Benchmark for 2H-ScCuO2 (P63/mmc)

### Lattice constant c
| source | value | notes |
|---|---|---|
| GGA-PBEsol | 11.32 Å | calculated |
| HSE | 11.4 Å | calculated |
| DFT-LDA | 11.2 Å | calculated |
| r²SCAN | 11.39 Å | calculated |
| GGA-PBE | 11.46 Å | calculated |
| experiment | 11.413 Å | - |

### Volume
| source | value | notes |
|---|---|---|
| rigid-ion Morse (force field) | 12.72 Å³/atom | calculated |
| GGA-PBE | 13.06 Å³/atom | calculated |
| mBEEF | 13.05 Å³/atom | calculated |
| r2SCAN+D3(BJ) | 12.57 Å³/atom | calculated |
| GGA-PBEsol | 12.58 Å³/atom | calculated |
| SevenNet-l3i5+D3(BJ) (machine-learned potential) | 12.7 Å³/atom | calculated |
| vdW-DF | 13.52 Å³/atom | calculated |
| DFT-LDA | 12.19 Å³/atom | calculated |
| r2SCAN+U+rVV10 | 12.64 Å³/atom | calculated |
| r2SCAN+D3(BJ)-ATM | 12.61 Å³/atom | calculated |
| HSE | 12.78 Å³/atom | calculated |
| r2SCAN+U | 12.75 Å³/atom | calculated |
| SevenNet-l3i5 (machine-learned potential) | 13.04 Å³/atom | calculated |
| r²SCAN | 12.71 Å³/atom | calculated |
| experiment | 12.79 Å³/atom | 300 K, diffraction |

### Lattice constant a
| source | value | notes |
|---|---|---|
| DFT-LDA | 3.165 Å | calculated |
| GGA-PBE | 3.249 Å | calculated |
| GGA-PBEsol | 3.203 Å | calculated |
| r²SCAN | 3.225 Å | calculated |
| HSE | 3.229 Å | calculated |
| experiment | 3.223 Å | - |